First-principles data

Formula, Symmetry, Case, Functional, Result, observed
D019 trititanium aluminide, -, "substitutional silicon impurity at the aluminum site (SiAl), site fraction 1/6", GGA-PBEsol, a 5.666 Å; lattice parameter c 4.584 Å; average distance from the impurity site to the 12 nearest atoms 2.787 Å; volumetric strain based on volume per atom -1.248 %, -
C3Si12Sn, "P3m1, trigonal", -, PET-OMat-S (machine-learned potential), average volume per atom 17.1 A^3/atom, -
chalcopyrite zinc germanium phosphide, -, -, r²SCAN, average volume per atom 19.9 A^3/atom, volume = 20.05 Å³/atom (diffraction)
defect chalcopyrite zinc gallium selenide, -, -, HSE06@PBE, computed bandgap energy 2.21 eV, "band gap = 2.2 eV (defect chalcopyrite, 298 K, approximate)"